DFT results

ZB GaAs, uniaxially strained by -2% along [001] / DFT-PBE / density ρ 5.045 g/cm^3 / mean nearest-neighbour distance 2.492 Å / shortest bond length from Ga to its first coordination sphere 2.492 Å / distance from gallium to the furthest atom in its first coordination sphere 2.492 Å / average strain perpendicular to the loading direction 0.631 %; vs measured: unstrained GaAs (F-43m): density 5.3 g/cm³ (298 K)
CoAuTe4 in P2_1/c / PET-OMat-S (machine-learned potential) / ΔEf -0.1 eV atom⁻¹
Na2Cd3Se4 in P-43m / MS2 / effective mass of electrons 0.15 m_e
CdZnSeTe in R3m, +1% uniaxial strain along [1-100] / Stillinger-Weber (force field) / energy relative to the unstrained structure 0.581 meV atom⁻¹ / stress along the uniaxial loading direction (positive for tension) 0.669 GPa
orthorhombic-I HfO2 in Pbca, +1.6% (100) biaxial strain / HSE06@PBE / calculated minimum direct band gap 5.849 eV; vs measured: unstrained HfO2 (monoclinic, P21/c): smallest direct gap 5.61 eV (powder, 300 K, diffuse reflectance)
In2AlAs3 in I-4m2 / DFT-PBEsol / atomic volume 26 Å^3/atom
Hf3Ta2NbC6 in C2/m, -1% (001) biaxial strain / DFT-PBE / calculated electronic band gap 0.0 eV
Li5InP in P4/mmm / PET-OMat-S (machine-learned potential) / lowest Γ-point phonon frequency excluding acoustic modes (imaginary reported as negative) 91.78 cm^-1